Computed values

Compound & Symmetry & System & Method & Remark & Result & lab value \\
\hline
Bi$_{2}$OSe$_{2}$ & C2/m & in the Bi$_{2}$OS$_{2}$ lattice & HSE06+D3(BJ) & - & lowest optical phonon at the zone centre (negative if imaginary) 41.61 cm⁻¹ & - \\
TiNbMoGa & P4mm & - & r2SCAN meta-GGA & - & resistivity at 300 K 33 μΩ cm & - \\
Mg$_{4}$SiGe$_{3}$N$_{8}$ & P1 & - & HSE06 hybrid DFT & doubtful: it includes the strain energy of another functional's geometry & energy of mixing from MgSiN2 and MgGeN2 in the Pna21 structure 3.671 meV/atom & - \\
AlB2 & P6/mmm & - & PET-OMat-S (machine-learned potential) & without LO-TO splitting & top optical phonon 960 cm⁻¹ & highest zone-centre phonon 980 cm⁻¹ (hexagonal AlB2-type, Raman scattering) \\
In$_{4}$Se$_{3}$S$_{2}$ & C2/m & - & HSE06 hybrid DFT & - & energy of formation -0.5 eV per atom & - \\
AlGa$_{5}$In$_{2}$As$_{8}$ & P3m1 & - & HISS+SOC & - & calculated smallest direct gap 0.893 eV & - \\
VZn2Al & P4/mmm & - & GGA-PBEsol & - & bulk modulus 134 GPa & - \\
SnGe & P6$_{3}$mc & -0.5% uniaxial strain parallel to [0001] & GGA-PBEsol & - & volume 28 Å³ per atom & - \\
Al$_{4}$CuTi & Amm2 & - & SevenNet-l3i5 (machine-learned potential) & - & volume 15 Å³ per atom & - \\
In$_{5}$P$_{3}$As$_{2}$ & C2 & - & r2SCAN meta-GGA & - & lattice constant a 13.38 Å; lattice constant b 5.986 Å; lattice constant c 9.462 Å; density 5.060 g/cm³; mean distance to the nearest neighbour 2.576 Å; β of the conventional cell 135.0 ° & - \\
MnLaAsO$_{6}$ & P312 & - & GGA-PBEsol & - & bulk modulus 161 GPa & - \\
IrTi$_{3}$Ta$_{2}$ & R$\bar{3}$m & - & MACE-MPA-0 (machine-learned potential) & - & volume 17 Å³ per atom & - \\
V$_{2}$CAl & R$\bar{3}$m & - & optB86b-vdW & - & density of states within about 0.2 eV of the Fermi level 0.849 states/eV per atom; mean Fermi velocity 2.425 10⁵ m/s & - \\
In$_{2}$Rh$_{3}$Mg & P$\bar{3}$m1 & - & r2SCAN meta-GGA & - & lattice constant a 4.481 Å; lattice constant c 5.474 Å; density 9.813 g/cm³; mean distance to the nearest neighbour 2.717 Å & - \\
KN$_{3}$ (potassium azide) & R$\bar{3}$m & [1$\bar{1}$00]–[11$\bar{2}$0] shear strain: +4.5% & GGA-PBEsol & - & lowest optical phonon at the zone centre (negative if imaginary) 125.0 cm⁻¹; mean electronic relative permittivity 2.228; long-wavelength refractive index (mean over directions) 1.493 & unstrained KN3 (I4/mcm): electronic permittivity 2.3 \\
Li$_{2}$SiN$_{2}$ & I4/mmm & - & B3PW91 & - & calculated smallest direct gap 3.159 eV & - \\
wurtzite InAs & P63mc & -3% biaxial strain in the (0001) plane & r2SCAN meta-GGA & - & lowest optical phonon at the zone centre (negative if imaginary) 39.91 cm⁻¹; mean lattice thermal conductivity at 300 K 25.66 W/(m K); lattice thermal conductivity across the c axis at 300 K 24.38 W/(m K); lattice thermal conductivity along the c axis at 300 K 28.22 W/(m K); mean lattice thermal conductivity at 300 K with a single isotope of each element 25.71 W/(m K) & InAs (P63mc): thermal conductivity 14 W/(m K) (nanostructure, 70 nm, along c, 295 K, 3-omega on suspended single nanowires) \\
HfGeSe$_{4}$ & I4$_{1}$/a & -1.2% uniaxial strain parallel to [100] & SevenNet-0 (machine-learned potential) & without LO-TO splitting & top optical phonon 209 cm⁻¹ & - \\
Zn$_{2}$PtNiSr$_{4}$N$_{2}$ & I4/mmm & - & WC & - & energy of formation -0.5 eV per atom & - \\
SnCa$_{2}$SrO & P4/mmm & - & vdW-DF2 & - & highest zone-centre vibration of the computed cell 357.6 cm⁻¹ & - \\
TaGaSeCl4 & C2 & -2% uniaxial strain along [100] & rVV10 & - & lowest optical phonon at the zone centre (negative if imaginary) 28.46 cm⁻¹ & - \\
Nb2CSb & P63/mmc & on the lattice of Hf2CSb & GGA-PBEsol & - & resistivity at 300 K 53 μΩ cm & - \\
ZnMgO$_{2}$ & Pmmn & pressure: 12 GPa & PBEsol+D3(BJ) & - & calculated smallest direct gap 3.332 eV & ZnMgO2 (alloy, P63mc): band gap 4.5 eV (film) \\
Ca2Rh3Ni & R-3m & -2% uniaxial strain along [1-100] & r2SCAN+rVV10 & - & volume 17 Å³ per atom & - \\